Simulation summary

Task: estimate the GFN1-xTB (tight binding) result for zinc-blende InP (F-43m).
Answer: G_VRH 25.97 GPa, VRH Young's modulus 69.10 GPa, elastic constant C11 91.41 GPa, elastic constant C12 56.31 GPa, elastic constant C44 33.76 GPa and Poisson's ratio from the Hill-averaged bulk and shear moduli 0.331
In the lab, it shows a shear modulus of 34.3 GPa (isotropic average of measured elastic constants), a Young's modulus of 93.8 GPa (zincblende, isotropic polycrystal average), a C11 of 101.1 GPa (zincblende, 300 K), a C12 of 56.1 GPa (298 K), a C44 of 46 GPa and a Poisson's ratio of 0.36.

Q: What does AM05 give for Pt₃CdO₆ (platinum cadmium oxide) (Cmmm)?
A: The calculated minimum vertical band gap is 0.182 eV.